{"compound": "Hf3TiN4", "space_group": "P-6m2", "method": "PBE+SOC", "remark": "doubtful: it includes the strain energy of another functional's geometry", "formation energy from the elements [eV/atom]": -1.7}
{"compound": "TaVMoP3", "space_group": "P3m1", "method": "r2SCAN", "volume [Å3/atom]": 15}
{"compound": "TiGe", "space_group": "P6_3/mmc", "method": "r2SCAN", "density of states within about 0.2 eV of the Fermi energy [states/eV per atom]": 0.286}
{"compound": "ZrPtGe", "space_group": "F-43m", "system": "at 12 GPa", "method": "LDA", "volume [Å3/atom]": 18, "experiment": "ZrPtGe (Pnma) at ambient pressure: volume = 16.91 Å³/atom (295 K, diffraction)"}
{"compound": "ZrSiC2", "space_group": "P3m1", "method": "PBEsol", "single-crystal elastic constant C33 [GPa]": 216.6, "single-crystal elastic constant C44 [GPa]": 35.51, "Poisson's ratio (Voigt–Reuss–Hill average)": 0.354, "longitudinal sound velocity vl (polycrystalline) [km/s]": 7.222, "transverse acoustic velocity vT in polycrystalline form [km/s]": 3.436, "Debye temperature (elastic) [K]": 487.6}
{"compound": "YGaN2", "space_group": "P3m1", "method": "PBEsol", "remark": "doubtful", "static dielectric constant": 14}
{"compound": "ScInAlN3", "space_group": "P3m1", "method": "PBEsol", "lowest ω_opt(Γ) (< 0 if imaginary) [1/cm]": 131.1, "lattice thermal conductivity at 300 K, averaged over x, y and z [W/(m K)]": 9.162, "lattice thermal conductivity perpendicular to the c axis at 300 K [W/(m K)]": 9.994, "lattice thermal conductivity in the c direction at 300 K [W/(m K)]": 7.497, "average κL at 300 K (isotopically pure) [W/(m K)]": 9.167}
{"compound": "ZnHgSeTe", "space_group": "R3m", "method": "Stillinger-Weber (force field)", "remark": "without LO-TO splitting", "highest Γ-point phonon frequency [1/cm]": 306}
{"compound": "B2 MgY", "method": "PBEsol", "density of states within about 0.2 eV of the Fermi energy [states/eV per atom]": 1.240, "Fermi velocity averaged over the Fermi surface [10⁵ m/s]": 2.918, "polarization-averaged intraband plasma energy [eV]": 3.785, "ρ0λ averaged over transport directions [10⁻¹⁶ Ω m²]": 11.25}
{"compound": "SrSe", "space_group": "Fm-3m", "system": "in the SrS lattice", "method": "PBEsol", "avg. NN distance rNN [Å]": 2.989, "average nearest-neighbor distance at the 6-coordinate Se site [Å]": 2.989}
{"compound": "rock-salt RbF", "method": "PBEsol", "computed band gap Eg [eV]": 5.6, "experiment": "band gap = 10.3 eV (rock salt, mostly low-temperature values)"}
{"compound": "PbFCl-type BaFBr", "method": "LDA (VWN)", "computed band gap Eg [eV]": 4.6, "experiment": "band gap = 8.3 eV (excitation spectrum threshold)"}
{"compound": "AuCuGe2", "space_group": "P-3m1", "method": "PET-MAD-S 1.6 (machine-learned potential)", "remark": "without LO-TO splitting", "highest Γ-point phonon frequency [1/cm]": 244}
{"compound": "CaAl2C2", "space_group": "P-3m1", "method": "PBEsol", "lowest ω_opt(Γ) (< 0 if imaginary) [1/cm]": 200.0}
{"compound": "NaSbF6", "space_group": "Fm-3m", "method": "PBEsol", "volume [Å3/atom]": 19, "experiment": "volume = 17.13 Å³/atom (diffraction)"}
{"compound": "LaAl2Sb2", "space_group": "P-3m1", "method": "rSCAN", "remark": "doubtful: it includes the strain energy of another functional's geometry", "formation energy from the elements [eV/atom]": -0.4}
{"compound": "cristobalite-type BPO4", "system": "at 1.5 GPa", "method": "PBEsol", "lowest ω_opt(Γ) (< 0 if imaginary) [1/cm]": 232.7, "lattice thermal conductivity at 300 K, averaged over x, y and z [W/(m K)]": 52.09, "lattice thermal conductivity perpendicular to the c axis at 300 K [W/(m K)]": 54.36, "average κL at 300 K (isotopically pure) [W/(m K)]": 52.34}
{"compound": "GaInAs2", "space_group": "R-3m", "method": "PBEsol", "single-crystal elastic constant C13 [GPa]": 68.82, "single-crystal elastic constant C33 [GPa]": 92.01, "single-crystal elastic constant C44 [GPa]": 44.16, "Poisson's ratio (Voigt–Reuss–Hill average)": 0.355, "longitudinal sound velocity vl (polycrystalline) [km/s]": 4.024, "transverse acoustic velocity vT in polycrystalline form [km/s]": 1.909}
{"compound": "cubic Laves phase SrPd2", "space_group": "Fd-3m", "method": "PET-OMAD-S (machine-learned potential)", "longitudinal sound velocity vl (polycrystalline) [km/s]": 4.021, "transverse acoustic velocity vT in polycrystalline form [km/s]": 2.035, "Debye temperature (elastic) [K]": 251.9}
{"compound": "CaC2-I", "space_group": "I4/mmm", "method": "PBE0@PBE", "computed minimum direct band gap [eV]": 4.506}
{"compound": "TiCd", "space_group": "P4/nmm", "system": "+3% equibiaxial strain in (001), other strain components zero", "method": "PBEsol", "remark": "doubtful", "strain energy [meV per atom]": 21.27}
{"compound": "AgNCO", "space_group": "R3m", "method": "HSE06@PBE", "computed minimum direct band gap [eV]": 3.370}
{"compound": "nickeline (NiAs)", "system": "+1.5% uniaxial deformation along [0001]", "method": "optB88-vdW", "density of states within about 0.2 eV of the Fermi energy [states/eV per atom]": 0.582, "Fermi velocity averaged over the Fermi surface [10⁵ m/s]": 5.742, "strain energy [meV per atom]": 1.290, "uniaxial normal stress (compression negative) [GPa]": 1.770}
{"compound": "AuGa2", "space_group": "Fm-3m", "method": "PET-OMAD-S (machine-learned potential)", "formation energy from the elements [eV/atom]": -0.2}